{"formula": "monoclinic As4S7", "sg": "Cm", "xc": "r²SCAN+D4", "magnetic moment [μB/atom]": 0.00}
{"formula": "hexagonal Li2Na", "sg": "P63/mmc", "xc": "r²SCAN", "density [g/cm³]": 0.75, "energy above competing phases [meV/atom]": 38, "cohesive energy [eV/atom]": 1.37, "states at Fermi level [per eV per atom]": 0.43}
{"formula": "tetragonal NpRbCs2O5", "sg": "P4/mmm", "xc": "r²SCAN, harmonic", "lowest optical phonon at Γ (negative if imaginary) by r2SCAN [cm⁻¹]": 19, "highest phonon at Γ without the LO shift by r2SCAN [cm⁻¹]": 705, "lowest phonon among the waves that double the cell (negative if imaginary) by r2SCAN [cm⁻¹]": 20, "most imaginary phonon (negative, or 0 if there is none) by r2SCAN [cm⁻¹]": 0, "top of the phonon spectrum by r2SCAN [cm⁻¹]": 737, "mean phonon frequency by r2SCAN [cm⁻¹]": 225}
{"formula": "rhombohedral Cr2Lu3F15", "sg": "R-3m", "xc": "r²SCAN+U", "formation energy [eV/atom]": -3.82}
{"formula": "monoclinic PaTlOBr4", "sg": "C2/m", "xc": "rev-vdW-DF2", "density [g/cm³]": 5.95, "energy above competing phases [meV/atom]": -22}
{"formula": "tetragonal PbPt2Lu2", "sg": "P42/mnm", "xc": "r²SCAN", "volume [Å³/atom]": 21.3}
{"formula": "orthorhombic Ag2Tl2SiS4", "sg": "Fddd", "xc": "DD-r²SCANH with spin-orbit coupling", "excess of the least direct gap over the band gap by DD-r2SCANH [eV]": 0.00}
{"formula": "SbSeI", "sg": "Pnma", "xc": "optB86b-vdW", "energy to give off solid I [eV per I atom]": 0.55}
{"formula": "orthorhombic GaLiB2O5", "sg": "Pna21", "xc": "r²SCAN", "volume [Å³/atom]": 10.7}
{"formula": "orthorhombic FeCoCl4", "sg": "Imma", "xc": "r²SCAN+U", "formation energy [eV/atom]": -1.13}
{"formula": "orthorhombic nickel monosilicide", "sg": "Pnma", "xc": "r²SCAN+rVV10", "magnetic moment [μB/atom]": 0.00}
{"formula": "rhombohedral Bi2Ag3K3", "sg": "R-3m", "xc": "r²SCAN with spin-orbit coupling", "spin splitting at the valence edge in r2SCAN [meV]": 0.000, "Rashba coefficient of the valence edge in r2SCAN [eV Å]": 0.00, "spin splitting at the conduction edge in r2SCAN [meV]": 0.000, "Rashba coefficient of the conduction edge in r2SCAN [eV Å]": 0.00, "valley splitting of the valence edge in r2SCAN [meV]": 0.000}
{"formula": "cubic Al8Fe5", "sg": "I-43m", "xc": "r²SCAN", "density [g/cm³]": 4.87, "states at Fermi level [per eV per atom]": 0.19}
{"formula": "tetragonal Hf2K2As2O", "sg": "I4/mmm", "xc": "r²SCAN", "density [g/cm³]": 6.11, "energy above competing phases [meV/atom]": 31, "cohesive energy [eV/atom]": 4.70, "states at Fermi level [per eV per atom]": 0.48}
{"formula": "NiRuAl2", "sg": "Fm-3m", "xc": "r²SCAN", "volume [Å³/atom]": 12.5}
{"formula": "cubic Ir6TaZr", "sg": "Fm-3m", "xc": "r²SCAN", "formation energy [eV/atom]": -0.79}
{"formula": "tetragonal PdRb2Se6", "sg": "P42/m", "xc": "r²SCAN+rVV10", "volume [Å³/atom]": 29.1}
{"formula": "MnFeSiO4", "sg": "P21", "xc": "r²SCAN+U", "formation energy [eV/atom]": -2.32}
{"formula": "tetragonal CoBiBa2O6", "sg": "I4/mmm", "xc": "PBE+U", "formation energy [eV/atom]": -1.98}
{"formula": "Ni3Sb4O6F6", "sg": "I-43m", "xc": "r²SCAN+U", "magnetic moment [μB/atom]": 0.00}
{"formula": "KOH·H2O", "sg": "P21", "xc": "HSE06+D3", "volume [Å³/atom]": 10.2}
{"formula": "monoclinic bismuth trichloride (BiCl3)", "sg": "P21/c", "xc": "r²SCAN+D4", "volume [Å³/atom]": 29.8, "experimental value": "BiCl3 (Pna21): volume = 27.58 Å³/atom (diffraction)"}
{"formula": "rhombohedral Au3AgY3Lu", "sg": "R-3m", "case": "spin-restricted", "xc": "r²SCAN", "volume [Å³/atom]": 22.8}
{"formula": "gamma-lithium metaborate", "xc": "r²SCAN, static, by perturbation theory", "powder's static d [pm/V]": 0.54, "largest static d for like polarisations [pm/V]": 0.74}
{"formula": "hexagonal VCuCl3", "sg": "P63/m", "xc": "r²SCAN+rVV10", "density [g/cm³]": 3.64, "energy above competing phases [meV/atom]": 82, "cohesive energy [eV/atom]": 3.87}
{"formula": "cubic Be2RuCo", "sg": "Fm-3m", "xc": "r²SCAN", "magnetic moment [μB/atom]": 0.00}
{"formula": "tetragonal ZnCe2As4", "sg": "P-4m2", "xc": "GGA-PBE", "largest atomic moment [μB]": 0.53, "magnetisation [T]": 0.00, "size of the spin polarisation at Fermi level [%]": 0.0, "lead of parallel spins over the best other order [meV per magnetic atom]": -2}
{"formula": "rhombohedral V2NbMnO6", "sg": "R3", "xc": "r²SCAN+rVV10", "largest atomic moment [μB]": 3.95, "magnetisation [T]": 0.00}
{"formula": "cubic AlCo2Np", "sg": "Fm-3m", "xc": "r²SCAN", "density [g/cm³]": 10.35, "energy above competing phases [meV/atom]": 84, "cohesive energy [eV/atom]": 4.56, "states at Fermi level [per eV per atom]": 0.87}
{"formula": "RbLi4AlO4", "sg": "C2/m", "xc": "a learned potential, on a structure that the potential relaxed and DFT didn't", "volume by a learned potential, on a structure that it relaxed and DFT didn't [Å³ per atom]": 11.02, "formation energy by a learned potential, on a structure that it relaxed and DFT didn't [eV per atom]": -2.341, "energy above rivals by a learned potential, on a structure that it relaxed and DFT didn't [meV per atom]": 82}
{"formula": "hexagonal barium aluminum borate difluoride (BaAl(BO3)F2)", "sg": "P63/m", "xc": "r²SCAN+rVV10", "density [g/cm³]": 4.55, "energy above competing phases [meV/atom]": -20, "cohesive energy [eV/atom]": 6.33}
{"formula": "T-yttrium orthotantalate", "xc": "GGA-PBE", "magnetic moment [μB/atom]": 0.00}